First-principles data

DFT (PBEsol) run on RbRaF6 (Pm-3), under uniaxial strain of +2% in the [001] direction, other dimensions fixed finished: density of states within about 0.2 eV of the Fermi energy = 1.434 states/eV per atom, strain energy Es = 1.160 meV per atom, uniaxial stress (tension positive) = 0.844 GPa
PET-OMAD-S (machine-learned potential) run on MgSnSe2 (R-3m) finished: C44 = 38.71 GPa, polycrystalline Poisson's ratio ν (Hill average) = 0.291, polycrystalline longitudinal elastic wave velocity vl = 4.193 km s⁻¹, shear sound speed (polycrystalline) = 2.278 km s⁻¹, elastic Debye temperature θD = 264.2 K
hybrid DFT (HSE06) run on ordered In0.4Al0.6As (I-4m2) finished: average volume per atom = 25 Å³/atom
DFT (PBEsol) run on La2PtPdP2 (P-6m2) finished: bulk modulus B0 = 120 GPa
rev-vdW-DF2 run on ordered HfSe1.5Te0.5 (Cm), at 4 gigapascals finished: calculated bandgap = 0.0 eV
hybrid DFT (HSE06) run on Zn5NiO6 (C2/m), +1.5% shear strain between [100] and [010] finished: mean nearest-neighbor separation = 2.112 Å, smallest first-neighbour distance of oxygen = 2.105 Å, maximum distance from O to its first-shell neighbors = 2.164 Å
SevenNet-l3i5 (machine-learned potential) run on Mg4TaNbN6 (Cm), at 2.5 gigapascals finished: average volume per atom = 12 Å³/atom
SCAN run on CoSi (C2/m) finished: density of states within about 0.2 eV of the Fermi energy = 0.702 states/eV per atom, avg. Fermi velocity vF = 3.747 10⁵ m/s
MACE-MPA-0 (machine-learned potential) run on Ti2NbAl5 (Pmmm) finished: average volume per atom = 16 Å³/atom
PET-OMAD-S (machine-learned potential) run on LaSeF (P-6m2) finished: Hill shear modulus = 31.54 GPa, aggregate Young's modulus Y (VRH) = 81.14 GPa, C11 = 90.11 GPa, C12 = 50.88 GPa, C13 = 37.73 GPa, C33 = 141.8 GPa
DFT (r2SCAN) run on Hf2ZrS6 (Cm), under uniaxial strain of +2% in the [100] direction finished: strain energy Es = 2.659 meV per atom, uniaxial stress (tension positive) = 1.900 GPa
RPA@r2SCAN run on BaNiF6 (R-3) (remark: doubtful: it includes the strain energy of another functional's geometry) finished: E_f = -2.5 eV atom⁻¹
rSCAN run on CsAcF4 (P4/mmm), +3% uniaxial strain along [001] finished: strain energy Es = 3.294 meV per atom, uniaxial stress (tension positive) = 1.956 GPa
r2SCAN+D3(BJ)-ATM run on 15R-SiC (R3m) finished: average electronic part of the relative permittivity = 6.612, long-wavelength refractive index n∞ averaged over polarisation directions = 2.571, ne − no = 0.043; vs expt.: electronic permittivity = 6.52 (15R, in the basal plane, 300 K), refractive index = 2.69 (15R, at 589.5 nm, along c, 300 K); SiC (15-layer polytype, R3m): size of the birefringence = 0.0474 (doped, at 584 nm, interference fringes in a prism)
hybrid DFT (HSE06) run on Ta4N3 (I4/mmm), +1.6% uniaxial strain along [001] finished: average volume per atom = 12 Å³/atom
DFT (PBEsol) run on Ru3P2 (P-3m1) finished: E_f = -0.5 eV atom⁻¹